Crystal & Symmetry & Method & Result & measured \\
\hline
GaPt4Ni4 & I4/mmm, tetragonal & r2SCAN & states at Fermi level with spin-orbit coupling 0.76 per eV per atom & - \\
Al8Ir4Fe3 & Pm-3m, cubic & r2SCAN & nearest neighbours (Ir–Al) 2.52 Å; nearest neighbours (Fe–Al) 2.53 Å & - \\
CdErRbBr6 & P-31c, trigonal & r2SCAN+rVV10 shifted to the HSE06 gap & refractive index at long wavelengths 1.78; electronic permittivity 3.18; refractive index at 589 nm 1.82; birefringence at long wavelengths 0.019; birefringence at 589 nm 0.023; Abbe number 28 & - \\
In9Mg2Sr3 & Immm, orthorhombic & r2SCAN & unscreened plasma energy of free electrons 4.13 eV; least unscreened plasma energy over polarisations 3.78 eV; lowest plasmon 11.12 eV; plasmonic quality −ε1/ε2 at 633 nm 0.10; sunlight absorbed by an opaque piece 35 %; daylight through a 10 nm film 15 % & - \\
bcc Ra & - & r2SCAN & reflectance (450 nm) 60 %; reflectance (550 nm) 67 %; reflectance (633 nm) 56 %; reflectance (650 nm) 56 % & - \\
AlAg7 & Fm-3m, cubic & r2SCAN & bulk modulus 108 GPa & - \\
TiYSb & I4/mmm, tetragonal & r2SCAN & sizes of spin moments (with spin-orbit coupling, Ti) 1.30 μB & - \\
C19H14ClCuN3O & P-1 & r2SCAN+rVV10 & mean Bader basin volume (N) 13.0 Å³; mean Bader basin volume (H) 6.5 Å³; mean Bader basin volume (Cu) 11.0 Å³; mean Bader basin volume (C) 10.8 Å³; mean Bader basin volume (O) 15.1 Å³; mean Bader basin volume (Cl) 31.9 Å³ & - \\
Ga2MnNa2O6 & C2/m, monoclinic & r2SCAN+U & volume 10.9 Å³ per atom & - \\
Al4InTe7 & Pmn2_1, orthorhombic & r2SCAN+rVV10 shifted to the HSE06 gap & calculated onset above band gap 0.08 eV; onset of direct absorption at 10 per μm 1.34 eV; direct absorption at 589 nm 5.4 per μm; efficiency of an ideal solar cell 0.5 μm thick by direct absorption 13.5 % & - \\
KSeO2F & P21/m & r2SCAN & electrons per atom (filled shells, F 2p) 5.6; band centre from the valence band top (filled shells, F 2p) -3.71 eV & - \\
CrTl3Rb3Cl8 & C2/m, monoclinic & r2SCAN+U+rVV10 & electron effective mass 3.90 electron masses & - \\
Cu2CrSe4 & I-42m & r2SCAN+rVV10 & formation energy -0.30 eV per atom & - \\
Pb2ScInBr8 & P2/m & r2SCAN + SOC & r2SCAN gap with the coupling 1.40 eV & - \\
CaGa2Br4 & C2/m & r2SCAN+rVV10 & hole mass (at 15° from the normal to the bc plane) 0.64 m_e; hole mass (along b) 1.3 m_e; hole mass (at 15° from c) 1.6 m_e & - \\
GaSe2 & P-1, triclinic & r2SCAN+rVV10 & electrons per atom (filled shells, Ga 4s) 1.0; band centre from the valence band top (filled shells, Ga 4s) -7.59 eV; electrons per atom (filled shells, Ga 4p) 1.7; electrons per atom (filled shells, Se 4p) 4.3; band centre from the valence band top (filled shells, Se 4p) -3.17 eV & - \\
Al4Ga2Ca & Cmmm, orthorhombic & r2SCAN & calculated band gap 0.00 eV & - \\
HfMgBa2S5 & Cmc2_1, orthorhombic & r2SCAN+rVV10 shifted to the HSE06 gap & refractive index at long wavelengths 2.34; electronic permittivity 5.49; refractive index at 589 nm 2.49; birefringence at long wavelengths 0.127; birefringence at 589 nm 0.181; onset of direct absorption at 1 per μm 2.66 eV & - \\
CaMg2Au4Al & R-3m & r2SCAN & shear modulus 27.1 GPa; Young's modulus 71.7 GPa; Poisson ratio 0.32; density 9.77 g/cm³; hydrostatic bulk modulus 59.5 GPa; universal anisotropy index 1.9 & - \\
Pa2CdCeO8 & I-4m2, tetragonal & r2SCAN & mean Bader charge (Ce) 2.41 e; mean Bader charge (Cd) 1.42 e; mean Bader charge (Pa) 2.99 e; mean Bader charge (O) -1.22 e & - \\
SnRh2SrAs & P4/nmm, tetragonal & r2SCAN & unscreened plasma energy of free electrons 3.89 eV; least unscreened plasma energy over polarisations 3.27 eV; lowest plasmon 13.48 eV; plasmonic quality −ε1/ε2 at 633 nm 0.23; sunlight absorbed by an opaque piece 41 %; daylight through a 10 nm film 36 % & - \\
Al4ZnBa2Si3 & P-4m2, tetragonal & r2SCAN & reflectance (450 nm) 54 %; reflectance (550 nm) 55 %; reflectance (633 nm) 57 %; reflectance (650 nm) 57 % & - \\
MgLaON & Pca2_1, orthorhombic & r2SCAN & distance to the next valence band 0.03 eV & - \\
In2MnK2O6 & C2/m, monoclinic & r2SCAN+U & electron mass (along b) 3.8 m_e; electron mass (at 19° from the normal to the bc plane) 6.7 m_e; electron mass (at 19° from c) 18 m_e & - \\
Fe2SrOS2 & Pmmn, orthorhombic & r2SCAN & largest spin moment within a sphere 2.92 μB; best other order less best altermagnet -8.6 meV per magnetic atom & ordered moment 3.31 μB (for Fe, 10 K, neutron powder diffraction) \\
CeTh2O6 & P-3m1 & r2SCAN & mean Bader basin volume (Ce) 15.3 Å³; mean Bader basin volume (Th) 17.0 Å³; mean Bader basin volume (O) 13.2 Å³ & - \\
Pt6NiFe5 & Cmmm, orthorhombic & r2SCAN & resistivity times mean free path along worst axis 16.1 ×10⁻¹⁶ Ω m²; spin polarisation of current 78 % & - \\
K2NpCl6 & C2/m & r2SCAN+rVV10 & effective density of valence states at 300 K 6.7e+20 per cm³; distance to the next valence band of its spin 0.00 eV; distance to the valence top of the other spin 1.27 eV & - \\
ZrBi3Tl3Se8 & R-3m, rhombohedral & r2SCAN+rVV10 & volume 30.3 Å³ per atom & - \\
V2MgAg2BaO8 & P-3, trigonal & GW (G₀W₀@r2SCAN) & calculated least direct gap 4.96 eV; quasiparticle weight at valence top 0.75; quasiparticle weight at conduction bottom 0.82; calculated band gap with spin-orbit coupling 4.53 eV; calculated least direct gap with spin-orbit coupling 4.91 eV & - \\
Pt4RuNi5 & P4/mmm, tetragonal & r2SCAN & shear modulus 108 GPa; Young's modulus 282 GPa; Poisson ratio 0.31; density 15.2 g/cm³; hydrostatic bulk modulus 244 GPa; universal anisotropy index 0.46 & - \\
Ca2PtGe2 & C2/m & r2SCAN & formation energy -0.90 eV per atom & - \\